crystal	symmetry	system	theory	remark	result	observed
GaAlN2	P3m1	-	LDA	-	lattice parameter along the a axis 3.124 angstrom; lattice parameter c 5.061 angstrom; ρ 4.842 g/cm³; mean NN distance 1.896 angstrom; minimum first-shell coordination distance d_min of Ga 1.919 angstrom; longest Ga–X distance (X = first-shell neighbor) 1.944 angstrom	-
Cu3Ni2	C2/m	(001) biaxial strain, ε = +2.4%	EAM (force field)	-	average volume per atom 12 Å³/atom	-
HgPt3O6	Cmmm	-	GW (G0W0@PBEsol)	-	computed E_gap 0.9 eV	-
Ca2Sb	I4/mmm	-	r²SCAN	-	c44 27.80 GPa; Voigt-Reuss-Hill Poisson ratio ν_VRH 0.191; longitudinal sound speed in the polycrystalline material 4.660 km/s; transverse acoustic velocity vT in polycrystalline form 2.881 km/s; θD from elastic constants 299.2 K	-
TiZrBa2O6	P4/mmm	(110) biaxial strain, ε = -2%	rigid-ion Morse (force field)	-	total energy per atom referenced to zero strain 11.07 meV/atom; direction-averaged in-plane stress σip (positive for tension) -6.714 GPa	-
NiWSi	Amm2	[010], [100] shear strain component = +3%	PBE	-	mean NN distance 2.416 angstrom; minimum first-shell coordination distance d_min of W 2.648 angstrom; longest W–X distance (X = first-shell neighbor) 2.991 angstrom	-
B2NP	R3m	(0001) biaxial strain, ε = +0.75%	GW (G0W0@PBE)	-	computed minimum direct energy gap 2.352 eV	-
ordered Cd0.5Zn0.5Cl2	-	2D slab, in-plane εxx = εyy = +1%	r²SCAN	-	electron affinity (EA) 3.6 eV	-
wurtzite InAs	P63mc	-	HSE06	-	computed E_gap 0.5 eV	InAs (wurtzite, P63mc): band gap = 0.44 eV (nanostructure, 300 K, polarized photocurrent spectroscopy)
ordered Si0.5Ge0.5	Cm	-	PBE	-	bulk modulus K 75 GPa	-
MoSn2S6	C2/m	-1% uniaxial strain along [100]	optB88-vdW	-	density of states within about 0.2 eV of the Fermi energy 0.458 states/eV per atom; spin polarization near the Fermi level 41.64 %; largest single-site spin moment (m_max) 0.524 Bohr magnetons	-
Si	-	-	PBE	without LO-TO splitting	maximum zone-center phonon frequency (no LO-TO splitting) 502 cm⁻¹	highest zone-centre phonon = 520.2 cm⁻¹ (diamond, single crystal, 298 K, Raman scattering)
HfZrTi2O8	I-4	-	GW (G0W0@PBEsol)	-	computed E_gap 4.9 eV	-
B2 RuTi	-	-	PBE	-	density of states within about 0.2 eV of the Fermi energy 0.254 states/eV per atom; average electron speed at the Fermi level 7.060 10⁵ m/s; free-carrier plasma energy averaged over all directions 4.694 eV; ⟨ρλ⟩ (orientational average) 15.67 10⁻¹⁶ Ω m²	-
V2TaNbO8	Pm	(001) biaxial strain, ε = +1%	revPBE	-	density of states within about 0.4 eV of the Fermi energy 0.380 states/eV per atom; spin polarization near the Fermi level 78.64 %; largest single-site spin moment (m_max) 1.810 Bohr magnetons	-
BaLiB3S6	Cc	(001) biaxial strain, ε = +2%	PBE	-	lattice parameter along the a axis 15.51 angstrom; lattice parameter b 9.081 angstrom; lattice parameter c 8.442 angstrom; ρ 2.363 g/cm³; mean NN distance 1.995 angstrom; minimum first-shell coordination distance d_min of B 1.785 angstrom	BaLiB3S6 (Cc): a = 15.116, b = 8.824, c = 8.179 Å (diffraction, on the paper's own axes)
ordered Sn0.125Si0.375Ge0.5	I212121	-	MACE-MPA-0 (machine-learned potential)	-	average volume per atom 23 Å³/atom	-
MoWTa	P3m1	-	PW91	-	average volume per atom 17 Å³/atom	-
B19 TiPt	Pmma	-	EAM (force field)	-	average volume per atom 16 Å³/atom	TiPt (Pm-3m): volume = 16.26 Å³/atom (diffraction)
HfPt3Si4	Pm	-	r²SCAN	-	mean distance d_avg of the 10 nearest atoms from the Hf site 2.774 angstrom	-
Ti2GeO6	C2	-	PBE	-	ρ 2.679 g/cm³; mean NN distance 1.784 angstrom; lattice parameter along the a axis 9.505 angstrom; lattice parameter b 5.659 angstrom; lattice parameter c 6.094 angstrom; angle β between the conventional lattice vectors a and c 91.47 deg	-
W3ZrSi4	Pmm2	-	PBEsol	-	lattice parameter along the a axis 3.098 angstrom; lattice parameter b 7.625 angstrom; lattice parameter c 5.182 angstrom; ρ 10.24 g/cm³; mean NN distance 2.542 angstrom; minimum first-shell coordination distance d_min of W 2.484 angstrom	-
Pd3Co	P4/mmm	-	LDA	-	magnetic moment 0.7 μ_B/atom	Pd3Co (phase not stated): saturation moment per atom = 0.85 μB (extrapolated to 0 K and infinite field, magnetic induction)
CdZnSn2O6	R3	-2.4% biaxial strain in the (0001) plane	PBE	-	total energy per atom referenced to zero strain 14.72 meV/atom; direction-averaged in-plane stress σip (positive for tension) -7.648 GPa	-